First-principles data

compound, space group, system, method, remark, result, experimental value
tetragonal GaAlP2, #115, +1.5% uniaxial strain along [100], DFT-LDA, -, volume 20.2 Å³/atom, -
VSnSe4, -, "isolated sheet, -2% uniaxial strain in its plane, at right angles to a shortest lattice vector", r2SCAN meta-GGA, -, density of states within about 0.2 eV of the Fermi level 0.378 states/eV per atom, -
orthorhombic Hf4NbN5, #71, -, PET-OMat-S (machine-learned potential), -, lowest optical phonon at the zone centre (negative if imaginary) 79.54 cm⁻¹, -
monoclinic LaCrIr, #4, -, GGA-PBE, -, volume 23.0 Å³/atom, -
hexagonal ReSeS (rhenium selenide sulfide), #187, on the lattice of WSeS, PBE+D3(BJ), -, density of states within about 0.4 eV of the Fermi level 0.776 states/eV per atom; spin polarisation near the Fermi level 6.33 %; largest spin moment on one atom 0.449 μB, -
tetragonal Mn6CuAl, #123, -, MACE-MPA-0 (machine-learned potential), -, volume 12.5 Å³/atom, -
trigonal YbReMnSb2, #156, "+1.5% uniaxial strain along [0001], other dimensions held", SCAN, doubtful; 4f moments left out, net moment 0.54 μB/atom, -
PtPdGeSi, Pmc21, -, MACE-MPA-0 (machine-learned potential), -, lowest optical phonon at the zone centre (negative if imaginary) 51.65 cm⁻¹, -
NaBaNbBiO6, F-43m, -, GGA-PBEsol, -, volume 14.6 Å³/atom, -
MoS2 (molybdenum(IV) sulfide), -, "isolated sheet, +1% biaxial strain in its plane", GGA-PBEsol, -, "energy relative to the unstrained cell 2.351 meV/atom; mean in-plane stress, positive in tension 1.425 N/m", -
wurtzite aluminium nitride, #186, +1.5% biaxial strain in the (0001) plane, GLLB-SC, -, calculated band gap 6.03 eV, "unstrained AlN (2H, P63mc): band gap = 6.2 eV (direct)"
cuprite-type argentous oxide, -, at 2 GPa, r2SCAN meta-GGA, -, volume 17.5 Å³/atom, Ag2O (Pn-3m) at ambient pressure: volume = 17.98 Å³/atom (diffraction)
PbSe (lead(II) selenide), -, isolated sheet, r2SCAN meta-GGA, -, calculated smallest direct gap 1.696 eV, -
tetragonal HfTiNiSi2, #119, -, GGA-PBE, doubtful: it includes the strain energy of another functional's geometry, energy of formation -0.54 eV/atom, -
FeCo2Pt, P-6m2, -, GGA-PBEsol, -, mean Fermi velocity 2.625 10⁵ m/s; spin polarisation near the Fermi level -64.92 %; largest spin moment on one atom 2.483 μB; Drude plasma energy (mean over directions) 5.348 eV; Drude plasma energy (in the basal plane) 5.850 eV; Drude plasma energy (along c) 4.166 eV, -
titania(B), -, -, HSEsol, -, calculated smallest direct gap 4.473 eV, "TiO2 (anatase, I41/amd): smallest direct gap = 3.5 eV"
Cd2SSe, -, sheet, DFT-LDA, doubtful: the gap is so narrow that the bands may be crossed or inverted, calculated smallest direct gap 1.683 eV, -
Ag2MnN2, P-3m1, -, PW91, -, energy of formation 0.13 eV/atom, -
rhombohedral BiSb3Se6, #160, +0.75% shear strain between [1-100] and [0001], r2SCAN+D3(BJ), -, calculated smallest direct gap 0.256 eV, -
tetragonal BaFe2PbO6, #123, -, MACE-MPA-0 (machine-learned potential), -, volume 12.8 Å³/atom, -
trigonal ScInN2, #164, -, r2SCAN meta-GGA, -, energy of formation -1.07 eV/atom, -
monoclinic TaMo3S6Se2, #6, "+2% biaxial strain in the (001) plane, other dimensions held", PBE+D3(BJ), -, "energy relative to the unstrained cell 10.75 meV/atom; mean in-plane stress, positive in tension 4.755 GPa", -
orthorhombic Sn7ZnO8, #25, -, HSE06@PBE, -, calculated band gap 1.17 eV, -
monoclinic TaNbW2O8, #6, +3% uniaxial strain along [001], GGA-PBEsol, -, calculated band gap 0.00 eV, -
trigonal Rh4CoAl3, #156, -, GGA-PBEsol, -, volume 13.3 Å³/atom, -
hexagonal Ta5NbN6, #174, +2.4% uniaxial strain along [11-20], LAK, -, "density of states within about 0.4 eV of the Fermi level 0.091 states/eV per atom; energy relative to the unstrained cell 8.891 meV/atom; uniaxial stress, positive in tension 10.20 GPa", -
orthorhombic Nb3Cr3Ga2, #25, -, PET-OMat-S (machine-learned potential), -, energy of formation 0.01 eV/atom, -
trigonal WNb2, #164, -, GGA-PBE, -, lowest optical phonon at the zone centre (negative if imaginary) 144.9 cm⁻¹, -
Ni-diopside (CaNiSi2O6), -, +1% uniaxial strain along [001], rigid-ion Morse (force field), -, volume 11.2 Å³/atom, unstrained CaNiSi2O6 (C2/c): volume = 10.88 Å³/atom (diffraction)
trigonal CuAgB2H8, #156, -, r2SCANh, -, calculated band gap 3.67 eV, -
trigonal Ga2PAs, #156, +4.5% biaxial strain in the (0001) plane, r2SCAN meta-GGA, -, lattice constant a 4.107 Å; lattice constant c 18.92 Å; density 4.423 g/cm³; mean distance to the nearest neighbour 2.409 Å; shortest distance from Ga to its first shell of neighbours 2.363 Å; longest distance from Ga to its first shell of neighbours 2.498 Å, -
tetragonal HfTi4N5, #87, -0.8% uniaxial strain along [100], GGA-PBEsol, -, density of states within about 0.2 eV of the Fermi level 0.415 states/eV per atom, -